Computed values

formula, symmetry, theory, result, measured
Se, "P-3m1, No. 164", DFT-HSE06, theoretical least direct gap 0.75 eV, Se (P3221): smallest direct gap = 1.95 eV (at an unstated temperature)
TiMoBe4, "F-43m, No. 216", DFT-r2SCAN, volume 10.6 Å³ per atom, -
Cs2BaEuI6, "P21/c, No. 14", DFT-PBE, largest atomic moment 6.92 μB; magnetisation 0.15 T; lead of parallel spins over the best other order 0.0 meV per magnetic atom, -
Y5Ru4C8I2, "C2/m, No. 12", DFT-PBE, energy of formation -0.35 eV per atom, -
Li2RuO4, "Pc, No. 7", DFT-r2SCAN, largest atomic moment 0.81 μB; magnetisation 0.00 T; lead of parallel spins over the best other order -5 meV per magnetic atom, -
Na2AuBi, P41212, r2SCAN+rVV10, volume 32.6 Å³ per atom, -
TaI4Br, C2/m, DFT-HSE06, theoretical band gap 1.78 eV, -
AgScSe2, "P-3m1, No. 164", r2SCAN+rVV10, energy of formation -1.28 eV per atom, -
LiCrO2, "P3m1, No. 156", r2SCAN+U, volume 9.4 Å³ per atom, LiCrO2 (R-3m): volume = 8.76 Å³/atom (diffraction)
Ni2Be9B, "R3m, No. 160", DFT-r2SCAN, shear modulus 174 GPa; Young's modulus 384 GPa, -
CaAgAuAl2, "P4/nmm, No. 129", DFT-r2SCAN, volume 20.3 Å³ per atom, -
MgCd2In2, "I4/mmm, No. 139", DFT-r2SCAN, energy of formation -0.03 eV per atom, -